DFT results

crystal & symmetry & case & functional & remark & result & experiment \\
\hline
B2 AlRh & No. 221 & - & DFT-PBEsol & - & incompressibility 209 GPa & - \\
Be3ZnO4 & Amm2 & - & DFT-PBE & without LO-TO splitting & highest phonon wavenumber at q = 0 (without LO–TO splitting) 885 1/cm & - \\
ordered InP0.5As0.5 & No. 115 & +1.5% biaxial strain in the (001) plane & PET-OMat-S (machine-learned potential) & - & lowest ω_opt(Γ) (< 0 if imaginary) 60.04 1/cm & - \\
GeSc2Se2Te2 & Imm2 & - & DFT-PBE & - & theoretical lowest direct bandgap 0.496 eV & - \\
Ta4Co4Si7 & No. 139 & - & DFT-PBE & - & formation energy -0.63 eV per atom & - \\
CuRh2Se4 & Fd-3m & +1.6% biaxial strain in the (001) plane, other dimensions held & MACE-MPA-0 (machine-learned potential) & - & ΔE vs. the undeformed cell 6.052 meV/atom; direction-averaged in-plane stress σip (positive for tension) 2.876 GPa & - \\
Pb4SSeTe2 & Pmm2 & - & optB86b-vdW & - & hole effective mass (harmonic mean over directions) 0.129 m0 & - \\
Sn8CuAu & No. 21 & -0.5% biaxial strain in the (001) plane & SevenNet-l3i5 (machine-learned potential) & - & ΔE vs. the undeformed cell 0.235 meV/atom; direction-averaged in-plane stress σip (positive for tension) -0.299 GPa & - \\
ordered W0.5Mo0.5SSe & No. 187 & +1.5% uniaxial strain along [1-100], other dimensions held & DFT (LDA) & - & hole effective mass (harmonic mean over directions) 0.681 m0 & - \\
W2B & No. 140 & - & DFT-PBEsol & - & formation energy -0.30 eV per atom & formation enthalpy = -66.9 kJ/mol (tetragonal, 298 K) \\
NiP & No. 194 & on the lattice of NiAs & DFT-PBEsol & - & N(E) within ~0.2 eV of EF 0.628 states/eV per atom; mean Fermi velocity ⟨vF⟩ 4.669 10⁵ m/s; largest local magnetic moment (spin contribution) 0.000 μB & - \\
ordered MoS0.5Se1.5 & No. 31 & -0.8% biaxial strain in the (001) plane & r2SCAN+D3(BJ) & - & length of lattice vector a 3.242 angstrom; length of lattice vector b 5.611 angstrom; lattice parameter c 12.91 angstrom; crystallographic density Dx 6.517 g/cm^3; average nearest-neighbor distance ⟨dNN⟩ 2.458 angstrom; minimum first-shell distance around S 2.394 angstrom & - \\
InSe & - & two-dimensional (2D) nanosheet & DFT-PBEsol & - & ionisation energy 5.93 eV & - \\
MgCdCr4Se8 & F-43m & spins alternating (001) planes & DFT-PBE & doubtful: it includes the strain energy of another functional's geometry & energy difference ΔE relative to the ferromagnetically initialised solution 67.93 meV per Cr atom & - \\
SnInCuO4 & No. 26 & - & DFT-r2SCAN & - & formation energy -1.45 eV per atom & - \\
V2Rb4O5 & No. 14 & - & PBE+U & - & largest local magnetic moment (spin contribution) 1.860 μB & - \\
TiSrSi2 & No. 26 & at 8 GPa & MS2 & - & N(E) within ~0.2 eV of EF 0.632 states/eV per atom & - \\
cubic double perovskite MoZnSr2O6 & - & - & DFT-PBEsol & - & theoretical lowest direct bandgap 2.321 eV & - \\
GaAlBP3 & C2221 & - & WC & - & theoretical bandgap energy 1.12 eV & - \\
Cu3Al & No. 25 & - & DFT-PBEsol & doubtful & mean Fermi velocity ⟨vF⟩ 9.261 10⁵ m/s & - \\
ordered GeS0.5Se0.5 & - & two-dimensional (2D) nanosheet, +2.4% biaxial strain in its plane & DFT-PBEsol & doubtful & conduction-band effective mass 0.23 m0 & - \\
Mn3C & No. 62 & - & DFT-PBEsol & - & mean atomic volume 8.8 Å³/atom & - \\
GaAl2N3 & Cm & Cm order with 39% unlike pairs & DFT-r2SCAN & - & theoretical bandgap energy 3.64 eV & GaAl2N3 (alloy, P63mc): band gap = 4.87 eV (film, optical transmittance and reflectance) \\
RbNiAsO4 & R-3 & - & DFT-r2SCAN & - & largest local magnetic moment (spin contribution) 1.690 μB & - \\